DFT results

MoPt<sub>2</sub> (space group C2/m, #12) by r²SCAN => V/N 15.2 Å^3/atom [experimental value: MoPt2 (Immm): volume 14.77 Å³/atom (diffraction)]